Formula	Space group	experiment	Theory	Result
cubic CoNiBeSi	No. 216	-	DFT-r2SCAN	maximum local magnetic moment 0.98 μ_B; magnetization 0.37 T; absolute value of the spin polarization at E$_F$ 44 %; energy of the lowest non-ferromagnetic order relative to the ferromagnetic state 68 meV per magnetic atom
monoclinic LiNb$_3$O$_8$	No. 14	band gap = 3.71 eV (powder, diffuse reflectance)	DFT-HSE06	computed electronic band gap 4.74 eV
SnAsTe	P-3m1	-	vdW-DF3-opt2	computed electronic band gap 0.00 eV
rhombohedral NaPd	No. 166	-	DFT-r2SCAN	magnetic moment 0.00 Bohr magnetons per atom
cubic Cs$_2$InGaBr$_6$	No. 225	-	r²SCAN+rVV10	mean atomic volume 34.3 Å^3/atom
orthorhombic Cs$_2$LuF$_5$	No. 44	-	DFT-r2SCAN	magnetic moment 0.00 Bohr magnetons per atom
tetragonal Ga$_4$Al$_6$Sn	No. 139	-	DFT-r2SCAN	formation energy per atom 0.10 eV atom⁻¹
tetragonal Sr$_2$In	No. 139	-	DFT-PBEsol	formation energy per atom -0.32 eV atom⁻¹
hexagonal TmAgSn	No. 189	-	DFT-r2SCAN	mean atomic volume 22.8 Å^3/atom
TaHg2In3Se2	P-6m2	-	r²SCAN+rVV10	magnetic moment 0.00 Bohr magnetons per atom
tetragonal AcBiTe$_4$	No. 129	-	r²SCAN+rVV10	magnetic moment 0.00 Bohr magnetons per atom
SrPd2Zn2	I4/mmm	-	DFT-PBEsol	density 7.37 g/cm3; density of states at the Fermi level 0.32 per eV per atom
monoclinic NaLaCd$_2$O$_4$	No. 15	-	DFT-r2SCAN	density 6.59 g/cm3; E$_{compound}$ − E$_{competing}$ phases 24 meV atom⁻¹; cohesive energy E$_c$ 4.36 eV atom⁻¹
hexagonal ThRhGa	No. 189	-	DFT-r2SCAN	computed electronic band gap 0.00 eV
orthorhombic BiCd$_2$VO$_6$	No. 36	-	DFT-r2SCAN	mean atomic volume 14.0 Å^3/atom
cubic ScPd$_3$H	No. 221	-	DFT-r2SCAN	ρ$_{ph}$(300 K) along the best-conducting direction (r2SCAN) 29.75 μΩ-cm; maximum-to-minimum directional resistivity ratio from the r²SCAN functional 1; phonon contribution to the resistivity at 77 K (Ziman formula, r2SCAN meta-GGA) 3.02 μΩ-cm; phonon-limited (1/ρ)(dρ/dT) at room temperature from r2SCAN 0.419 % per K; Drude momentum relaxation time at room temperature calculated with r²SCAN 30.7 fs; plasma energy ħω_p (r2SCAN) 2.32 eV